Hf2Mn3Ge (P63/mmc) by r2SCAN meta-GGA → shear modulus 92 GPa, Young's modulus 210 GPa
K2(N3)Br (No. 127), (201) surface plane by r2SCAN meta-GGA → surface energy 0.25 J/m2
BaCa2RuO5 (No. 71) by r2SCAN meta-GGA → largest atomic moment 1.08 μB, magnetisation 0.00 T, size of the spin polarisation at Fermi level 0.00 %, lead of parallel spins over the best other order -9 meV per magnetic atom
SrNd2BeO5 (No. 33) by HSE06 hybrid DFT (remark: 4f levels left out) → computed least direct gap 5.39 eV
CaMgS2 (No. 166) by HSE06 hybrid DFT → computed band gap 3.79 eV
MgCd7In16Br32 (No. 12) by HSEsol → volume 31.8 Å³/atom
Hf2V2C3 (No. 12) by r2SCAN meta-GGA → phonon-limited resistivity at 300 K along the best direction in r2SCAN 20.60 μΩ cm, ratio of the highest to the lowest resistivity by direction in r2SCAN 1.95, phonon-limited resistivity at 77 K by Ziman's formula in r2SCAN 2.05 μΩ cm, rise of the phonon-limited resistivity with temperature at 300 K in r2SCAN 0.465 % per K, Drude lifetime of the electrons at 300 K in r2SCAN 17.9 fs, plasma energy in r2SCAN 3.33 eV
Pr3NbO4I6 (No. 176) by DD-RSH-CAM (remark: 4f levels left out) → computed band gap by DD-RSH-CAM 2.77 eV
SnNb2O6 (C2/c) by HSE06 (on a learned potential's structures, which DFT didn't relax again where its forces were small, with any size correction from that potential's own relaxations, and in HSE06's lattice) → migration barrier for interstitial Cu along the easiest path, by HSE06 0.375 eV
K6Na3AlSb4 (P63/mmc) by r2SCAN+rVV10 → volume 33.1 Å³/atom [observed: volume 33.66 Å³/atom (diffraction)]
Fe6Ge2B (P-62m), (10-10) surface by r2SCAN meta-GGA → adsorption energy of O by r2SCAN -0.755 eV
GdYCu4 (Imm2) by r2SCAN meta-GGA → density 7.79 g/cm³, energy above competing phases 0 meV/atom, cohesive energy 4.18 eV/atom, states at Fermi level 0.60 per eV per atom